First-principles data

Task: estimate the PBE+D3(BJ) result for ordered W0.75Mo0.25SSe (space group P3m1, no. 156) (uniaxially strained by +2.4% along [1-100]).
Answer: calculated E_gap 0.66 eV

Q: What does HSE06@PBE give for LiAgF2 (space group R-3m)?
A: The calculated E_gap is 3.38 eV.

Measurements on MgSe (zinc blende, F-43m) find a band gap of 4.05 eV (300 K).
Q: What does GW (G₀W₀@PBE) give for rocksalt MgSe (space group Fm-3m, no. 225)?
A: The calculated E_gap is 2.97 eV.

Task: estimate the PBE+U result for TlFeF4 (space group C2/c, no. 15).
Answer: a-axis length 13.72 angstrom, lattice constant b 5.347 angstrom, c 5.573 angstrom and ∠(a, c) of the conventional cell 108.1 °

Q: What does PBEsol give for Mn2Ni4TlGa (space group R-3m, no. 166)?
A: The volume is 12.7 Å3/atom.

Q: What does rSCAN give for Sc2AlN3 (space group P-3m1, no. 164) (uniaxially strained by +3% along [1-100])?
A: The energy relative to the unstrained structure is 10.03 meV per atom and the uniaxial normal stress (compression negative) is 10.24 GPa.

Task: estimate the HSE06@PBE result for ordered Hf0.25Zr0.75O2 (space group P-4m2, no. 115).
Answer: calculated lowest direct bandgap 6.185 eV

Task: estimate the r2SCAN result for Hf2ZrTiO8 (space group C222).
Answer: volume 13.4 Å3/atom

In the lab, unstrained Cu2ZnSnS4 (I-4) shows a volume of 20.02 Å³/atom (293 K, diffraction).
Q: What does MACE-MPA-0 (machine-learned potential) give for stannite Cu2ZnSnS4 (uniaxially strained by +1% along [001])?
A: The volume is 20.5 Å3/atom.

Task: estimate the r2SCAN result for ordered Mg0.4Zn0.6O (space group Cm, no. 8) ((001)-plane biaxial strain: -1%).
Answer: m_e* 0.28 mₑ

Q: What does PBEsol give for Mg2ScPO2 (space group I4/mmm, no. 139) (remark: without LO-TO splitting)?
A: The ω_max(Γ) is 568 cm^-1.

Q: What does PW91 give for a 2D sheet of ordered MoSe1.75S0.25?
A: The hole effective mass m_h* harmonically averaged over directions is 0.656 mₑ.